DFT results

NbTi3O8 (P2/m) (+3% [010]/[001] shear strain) was studied in DFT-PBE, where its total energy per atom referenced to zero strain equals 3.090 meV/atom and its shearing stress equals 3.005 GPa.
Within DFT-PBEsol, InGa5As6 (Cm) is found to have a unit cell dimension a of 7.022 Å, a lattice parameter b of 12.16 Å, a lattice constant c of 7.022 Å, a volumetric mass density of 5.362 g/cm³, a mean nearest-neighbour distance of 2.462 Å and a conventional-cell β of 109.5 degrees.
Within MACE-MPA-0 (machine-learned potential), AlGa3Sb3As (Cm) (remark: without LO-TO splitting) is found to have a highest optical phonon frequency at Γ of 317 cm⁻¹.
Within PW91, Fe2PtNi (Pmm2) is found to have a total magnetic moment per atom of 1.59 μB per atom.
Within DFT-PBE, L12 PdFe3 is found to have a bulk elastic modulus of 162 GPa.
Within PBE+U, MgCdNiF6 (P-31c) is found to have an atomic volume of 12.8 A^3/atom.
In2GaAlO6 (P-6m2) (+2% biaxial strain in the (11-20) plane, other dimensions held) was studied in DFT (LDA), where its total energy per atom referenced to zero strain equals 12.01 meV/atom and its average in-plane stress (σxx + σyy)/2 (tensile > 0) equals 8.298 GPa.
BaSrZr2O6 (Pmm2) was studied in rigid-ion Morse (force field) (remark: doubtful), where its atomic volume equals 14.6 A^3/atom.
CoNi3Cu2Sn2 (Pm) ((010) in-plane biaxial strain of +2.4%) was studied in DFT-PBEsol, where its atomic volume equals 13.1 A^3/atom.
Ga2TeSe (P-6m2) was studied in DFT (LDA), where its formation energy per atom equals -0.39 eV atom⁻¹.
Within DFT (r2SCAN), γ-Ge3N4 (Fd-3m) ((001) in-plane biaxial strain of +0.75%) is found to have a total energy per atom referenced to zero strain of 1.468 meV/atom and an average in-plane stress (σxx + σyy)/2 (tensile > 0) of 3.134 GPa.
AlB2-type TiB2 (P6/mmm) (at 12 GPa) was studied in DFT-PBE, where its atomic volume equals 8.2 A^3/atom. When TiB2 (P6/mmm) at ambient pressure is measured, the volume is 8.59 Å³/atom (diffraction).
Within DFT-PBEsol, SrPbSn2O6 (I-42m) is found to have a volumetric mass density of 7.804 g/cm³, a mean nearest-neighbour distance of 2.168 Å, a unit cell dimension a of 5.681 Å, a lattice constant c of 8.283 Å and an average distance from the Sn site to its 6 nearest neighbors of 2.062 Å.
B2 NiZn (ε_[001] = -3.6%, uniaxial) was studied in DFT-PBE (remark: without LO-TO splitting), where its highest optical phonon frequency at Γ equals 240 cm⁻¹.
Within HSE06@PBE, Ga4Al2P3As3 (Cm) (+3% [010] uniaxial strain, lateral dimensions fixed) is found to have a calculated minimum direct band gap of 1.399 eV.
Within DFT-PBE, rock-salt LiCl (Fm-3m) is found to have a Debye temperature (elastic) of 430.5 K. Experiment gives it a Debye temperature of 422 K (calorimetric, low-temperature limit).
Within DFT-PBE, Pb2ZrTiO6 (P4/mmm) (remark: doubtful) is found to have a me* of 0.76 mₑ.
Within DFT (r2SCAN), Ag2PbGeO4 (Ama2) is found to have a hole effective mass (harmonic mean over directions) of 2.496 mₑ.
Within DFT-PBE, Ca2SnO4 (Pbam) (ε_[001] = -1%, uniaxial) is found to have an atomic volume of 13.4 A^3/atom. In the lab, unstrained Ca2SnO4 (Pbam) shows a volume of 13.02 Å³/atom (diffraction).
Ba2CaWS6 (I4/m) was studied in HSE06@PBE, where its calculated VBM–CBM gap equals 1.23 eV.
Within DFT-PBE, fcc Ni (starting from cubic close packing) is found to have a bulk elastic modulus of 196 GPa. Measurements on it find a bulk modulus of 188 GPa (fcc, 0 K).
Within optB88-vdW, VReS4 (P-3m1) ((0001) plane strained biaxially by +1.5%, remaining dimensions unchanged) is found to have a mean density of states in a window of roughly ±0.4 eV centred on EF of 0.681 states/eV per atom, a spin polarisation in the vicinity of the Fermi level of -7.80 % and a largest atomic spin magnetic moment of 0.675 μB.
Pb3WS6 (Fm-3m) was studied in PET-OMAD-S (machine-learned potential), where its formation energy per atom equals -0.08 eV atom⁻¹.
GaAlO3 (Cm) ((001) in-plane biaxial strain of +2%) was studied in DFT-PBEsol, where its calculated VBM–CBM gap equals 2.97 eV. Experiment gives GaAlO3 (alloy, R-3c) a band gap of 6.45 eV (film, XPS energy-loss onset).